Simulation summary

Compound  Space group  Case  expt.  Functional  Result
carbon monoxide (CO)  Pnma  -  -  HSE06+D3  calculated minimum direct band gap 7.747 eV
Y2SiCrO8  I-4  at 6 GPa  -  revPBE0  calculated minimum direct band gap 2.903 eV; optical transition energy (median) 8.656 eV
ZnCdHg4Se2Te4  C2  -  -  HSE  calculated minimum direct band gap 1.951 eV; hole effective mass (harmonic mean over directions) 1.461 m_0
Pb2B2SiO7  P-421m  keeping the Ca2B2SiO7 lattice  -  DD-r2SCANH  calculated minimum direct band gap 5.474 eV
NaTlBr2Cl2  Cm  -  -  rev-vdW-DF2  calculated minimum direct band gap 1.424 eV
LaH2Br  R-3m  shear strain of +1.5% between the [11-20] and [0001] directions  -  r2SCAN+D3(BJ)  calculated minimum direct band gap 3.174 eV
Ag3LaGa2O6  C2/m  -  -  HSE  calculated minimum direct band gap 2.251 eV
In2GeF4  I4/mmm  -  -  DFT-LDA  calculated minimum direct band gap 1.595 eV
Mo2S2SeTe  -  sheet, +0.8% in-plane biaxial strain  -  GW (G₀W₀@r2SCAN)  calculated minimum direct band gap 2.169 eV
C11H15CuCl2N2O2  P1  keeping the C11H15AuCl2N2O2 lattice  -  r2SCAN+D3(BJ)-ATM  calculated minimum direct band gap 0.741 eV
MgAl2HfO6  P-3m1  -  -  B3PW91  calculated minimum direct band gap 4.053 eV; optical transition energy (median) 12.88 eV
KZnCl3  Pm-3m  -  -  PBEsol+SOC  calculated minimum direct band gap 1.943 eV
Li5AgS4  C2/m  -  -  HSE  calculated minimum direct band gap 1.544 eV; optical transition energy (median) 2.781 eV
C2H8N2  P21/c  under an applied pressure of 2 GPa  -  DD-r2SCANH  calculated minimum direct band gap 8.022 eV
HfTiGe2O8  I-4  +1.6% biaxial strain in the (001) plane, other dimensions held  -  HSE  calculated minimum direct band gap 4.170 eV; optical transition energy (median) 9.240 eV
Rb2CaSe2O8  R-3m  -  -  evGW0@r2SCAN  calculated minimum direct band gap 7.755 eV
MgSn2O3  C2/m  -3% biaxial strain in the (001) plane  -  mBEEF  calculated minimum direct band gap 2.133 eV
ScGaN2  P-3m1  keeping the InGaN2 lattice  -  M05  calculated minimum direct band gap 2.727 eV; optical transition energy (median) 7.275 eV
SrPtF6  Fm-3m  -  -  DSH  calculated minimum direct band gap 9.271 eV
θ-alumina  C2/m  +2.4% strain applied along the [100] axis  unstrained Al2O3 (α (sapphire), R-3c): band gap = 8.8 eV  WC  calculated minimum direct band gap 4.797 eV
InAl4P4As  I-4  keeping the GaAl4P4As lattice  -  HSE  calculated minimum direct band gap 2.748 eV
Ba2ZnBi2  Ibam  +2.4% strain applied along the [010] axis  -  HSE  calculated minimum direct band gap 0.836 eV; energy relative to the unstrained structure 3.354 meV atom⁻¹; σ_uniaxial (tensile > 0) 1.187 GPa
AuAgCl6  P312  +2.25% biaxial strain in the (0001) plane, other dimensions held  -  PBEsol+D3  calculated minimum direct band gap 0.547 eV
gallium(II) sulfide (GaS)  R-3m  +1.2% strain applied along the [11-20] axis  GaS (3-layer polytype, R-3m): band gap = 2.55 eV (film, room-temperature photoluminescence)  rev-vdW-DF2  calculated minimum direct band gap 1.269 eV